La2Sc2N3F3 (Pm, monoclinic) by r2SCAN => ρ_calc 5.097 g/cm^3, ⟨d_NN⟩ 2.211 Å, a 5.900 Å, b-axis lattice constant 3.647 Å, unit cell dimension c 7.083 Å, conventional-cell β 93.77 deg
SrPbSn2O6 (I-42m, tetragonal) by SCAN (remark: doubtful: it includes the strain energy of another functional's geometry) => formation energy -2.02 eV per atom
Ge5C3 (P-43m, cubic) by BLYP => empirically predicted hardness H_V 13.60 GPa, isotropic aggregate V_P 6.472 km s⁻¹, v_t (polycrystal) 4.152 km s⁻¹, Debye temperature derived from elastic moduli 540.5 K
Ca3SbN (Pm-3m, cubic) by PBE => cell volume per atom 23.3 Å³/atom [measured: volume 22.87 Å³/atom (diffraction)]
SnPbO2 (P4mm, tetragonal), -4.5% biaxial strain in the (001) plane, other dimensions held by HSE06 (remark: doubtful: so small a gap may close between the k-points) => calculated electronic band gap 0.09 eV
HfZrW4 (F-43m, cubic), +4.5% biaxial strain in the (001) plane by MACE-MPA-0 (machine-learned potential) => cell volume per atom 19.4 Å³/atom
chalcopyrite AgGaSe2 (I-42d) by r2SCAN => lowest zone-center optical phonon frequency (negative if imaginary) 24.86 cm^-1
BiSb3Te6, nanosheet, +1% biaxial strain in its plane by PBE+D3(BJ) (remark: doubtful) => hole effective mass m_h* harmonically averaged over directions 0.451 m_e
TiV2NbO8 (Pm), +4.5% shear strain between [010] and [100] by PET-OMat-S (machine-learned potential) (remark: doubtful) => energy relative to the unstrained structure 2.430 meV per atom, shear stress τ 0.966 GPa
wurtzite CdTe (P63mc) by LDA => G_VRH 14.79 GPa, Young's modulus (Voigt–Reuss–Hill average) 40.00 GPa, elastic constant C11 65.64 GPa, elastic constant C12 37.20 GPa, elastic constant C13 30.53 GPa [measured: CdTe (F-43m): shear modulus 14.2 GPa; CdTe (phase not stated): Young's modulus 35.9 GPa (polycrystal, 77 K, hot-pressed Irtran)]
In (Im-3m, cubic) by LAK => cell volume per atom 29.5 Å³/atom [measured: In (I4/mmm): volume 25.49 Å³/atom (diffraction)]
SnPtSe4, nanosheet, +1.5% biaxial strain in its plane by PBE => energy relative to the unstrained structure 4.609 meV per atom, mean in-plane 2D stress (positive = tensile) 1.163 N/m